Calculations on GaSmRbH₇ [P2₁, monoclinic] with r²SCAN (remark: 4f levels left out) yield a computed band gap of 1.88 eV.
Calculations on SnHg₂Cu₂O₅ [P1̄, triclinic] with r2SCAN+rVV10 yield a formation energy per atom of -0.85 eV atom⁻¹.
With r2SCAN+rVV10, we obtain for Cu₃AsP [P4/nmm, tetragonal] a formation energy per atom of 0.04 eV atom⁻¹.
With r2SCAN+rVV10, we obtain for RuHgCu₂Se₄ [R3̄m, rhombohedral] (remark: the magnetic order is undecided) a largest atom-resolved magnetic moment of 0.64 Bohr magnetons, a net magnetization of 0.00 T, a magnitude of the spin polarization at the Fermi level of 0.00 % and an energy by which FM order is favored over the best competing order of -4 meV per magnetic atom.
With r²SCAN, we obtain for the (102) surface of Ag2Th2N2TeSe [P4mm] a surface formation energy of 0.73 J/m^2.
Calculations on the Bi₃Fe(101) surface [Pnma, orthorhombic] with r2SCAN+rVV10 yield a vacuum work function of 3.97 eV.
With r2SCAN+rVV10, we obtain for IrSbTe4 [P1] a formation energy per atom of -0.18 eV atom⁻¹.
With r2SCAN+rVV10, we obtain for NiCo₂P [I4̄, tetragonal] (remark: the magnetic order is undecided) a largest atom-resolved magnetic moment of 1.78 Bohr magnetons, a net magnetization of 0.31 T, a magnitude of the spin polarization at the Fermi level of 17 % and an energy by which FM order is favored over the best competing order of -3.5 meV per magnetic atom.
Calculations on SnAlPtIrHf₂Li₂ [R3m, rhombohedral] with r²SCAN yield a volume of 16.1 A^3/atom.
With r2SCAN+rVV10, we obtain for SnMgAsP [I2₁2₁2₁, orthorhombic] a net magnetic moment μ of 0.00 μB/atom.
Calculations on Si3B4 [P-1] with r²SCAN yield a formation energy per atom of 0.04 eV atom⁻¹.
Calculations on the (111) surface of TiCo7 [Fm-3m] with r²SCAN yield a surface formation energy of 2.39 J/m^2.
Calculations on CdFe₃Ba₂As₄ [P4/nmm, tetragonal] with GGA-PBEsol yield a volume of 20.1 A^3/atom.
With r²SCAN, we obtain for the Cr₃NaSe₅(001) surface [Cmcm, orthorhombic] a surface formation energy of 0.47 J/m^2.
Calculations on copper cobaltite [P2₁/c, monoclinic] with r2SCAN+U yield a bulk modulus of 192 GPa.
With RPBE, we obtain for bridgmanite (MgSiO3) [Pnma] (compare: structure) a V0 (RPBE) of 8.59 A^3/atom and a ΔEf (RPBE) of -2.371 eV atom⁻¹. As measured, it has a volume of 8.13 Å³/atom (diffraction) and a formation enthalpy of -1445.1 kJ/mol (perovskite (orthorhombic), 298 K).
With the learned potential PET-MAD, at its own relaxed structure and not DFT's, we obtain for Cu8O5 [Pmmm] a MLIP-relaxed volume of 10.86 A^3/atom, a formation energy ΔEf with structures relaxed and evaluated by a machine-learned interatomic potential of -0.529 eV atom⁻¹ and a ΔE_MLIP vs. competing phases (all phases MLIP-relaxed) of 35 meV atom⁻¹.
With r²SCAN, we obtain for PdHf₅Ca [C2/m, monoclinic] a volume of 23.0 A^3/atom.
With r²SCAN, we obtain for Sr₄O₃ [Cmmm, orthorhombic] a volume of 21.0 A^3/atom.
Calculations on Zn2S3 [I212121] with r2SCAN+rVV10 yield a formation energy per atom of -0.53 eV atom⁻¹.
With r²SCAN, we obtain for NbTiLaCaO₆ [Cc, monoclinic] a theoretical density of 5.60 g cm⁻³, an energy relative to competing phases of 78 meV atom⁻¹, a cohesive energy of the solid of 6.70 eV atom⁻¹ and a total density of states (TDOS) at EF of 0.31 per eV per atom.
With r2SCAN+rVV10, we obtain for GaNiSbS₄ [R3̄m, rhombohedral] a net magnetic moment μ of 0.00 μB/atom.
Calculations on MoZn₂O₅ [C2/c, monoclinic] with r²SCAN yield a volume of 14.7 A^3/atom.
With r²SCAN, we obtain for WFe2CoP2 [Pmn21] a shear modulus of 102 GPa and an E of 267 GPa.